Calculated properties

| compound | symmetry | system | observed | theory | result |
|---|---|---|---|---|---|
| fergusonite LuNbO4 | C2/c | - | - | DFT (r2SCAN) | median energy of optical excitations 8.772 eV |
| RbZn4P3 | R-3m | - | - | MACE-MPA-0 (machine-learned potential) | VRH shear modulus G 22.36 GPa; modulus of elasticity (Hill average) 57.63 GPa; stiffness matrix element C11 93.38 GPa; stiffness matrix element C12 39.64 GPa; stiffness matrix element C13 24.11 GPa; stiffness matrix element C33 60.95 GPa |
| ScBN₂ | P3m1, No. 156 | - | - | DFT (r2SCAN) | heat of formation -0.82 eV atom⁻¹ |
| L12 Ni3Sn | Pm-3m | +2.4% uniaxial strain along [001] | unstrained Ni3Sn (P63/mmc): band gap 0 eV (metallic, no gap) | DFT (LDA) | calculated energy gap 0.00 eV |
| Sc₃Sn₂N₄ | R-3m, No. 166 | - | - | hybrid DFT (HSE06) | cell volume per atom 17.0 Å³ per atom |
| CdSc₄Sb₄Se | R3m, No. 160 | - | - | DFT (r2SCAN) | cell volume per atom 34.5 Å³ per atom |
| CsInBiH | P3m1, No. 156 | biaxially strained by -1% in the (0001) plane | - | MACE-MPA-0 (machine-learned potential) | cell volume per atom 33.7 Å³ per atom |
| Pd₂B | Pnnm, No. 58 | uniaxial [010] strain of -0.8% | - | DFT (r2SCAN) | calculated energy gap 0.00 eV |